{"compound": "As₂GaIn₂P", "space_group": "Imm2", "method": "PBEsol", "computed bandgap energy [eV]": 0.00}
{"compound": "ZrSSe", "space_group": "P3m1", "measured": "ZrSSe (alloy, P-3m1): band gap 1.32 eV (optical absorption)", "method": "PBE+D3(BJ)", "computed bandgap energy [eV]": 0.41}
{"compound": "face-centered cubic Yb (001) surface", "system": "16.1 Å thick film", "measured": "bulk Yb (Fm-3m): band gap 0 eV (a metal, no gap)", "method": "LAK", "remark": "4f levels left out", "computed bandgap energy [eV]": 0.00}
{"compound": "Sn (0001) surface", "space_group": "P6₃/mmc", "system": "film thickness: 3.8 Å, termination: H", "measured": "bulk Sn (α (gray tin)): band gap 0.0 eV", "method": "PBE", "computed bandgap energy [eV]": 0.47}
{"compound": "FeO₄Ta", "space_group": "P2₁/c", "method": "r2SCAN", "remark": "not the ground state", "computed bandgap energy [eV]": 0.64}
{"compound": "MnNb (010) surface", "space_group": "Cmmm", "system": "9.0 Å thick film", "method": "PBE", "computed bandgap energy [eV]": 0.00}
{"compound": "MgO (110) surface", "space_group": "F4̄3m", "system": "6.5 Å thick film", "measured": "bulk MgO (phase not stated): band gap 7.8 eV (bulk value, approximate)", "method": "HSE06@PBE", "computed bandgap energy [eV]": 4.43}
{"compound": "CCrMoN (112̄0) surface", "space_group": "P3m1", "system": "5.6 Å thick film", "method": "PBE", "remark": "doubtful", "computed bandgap energy [eV]": 0.00}
{"compound": "Cd₅Se₂Te₃", "space_group": "Cm", "measured": "CdSe0.4Te0.6 (alloy): band gap 1.32 eV (minimum of gap versus composition)", "method": "HSE06", "computed bandgap energy [eV]": 1.22}
{"compound": "AlN₂Sc (112̄0) surface", "space_group": "P3m1", "system": "10.0 Å thick film", "method": "SCAN", "computed bandgap energy [eV]": 2.56}
{"compound": "CdS", "system": "(110) film, about 15 Å thick, with Se for the outermost S", "method": "HSE06@PBE", "computed bandgap energy [eV]": 2.01}
{"compound": "AgCu₂Sn (100) surface", "space_group": "Pmmn", "system": "6.6 Å thick film", "method": "PBEsol", "computed bandgap energy [eV]": 0.00}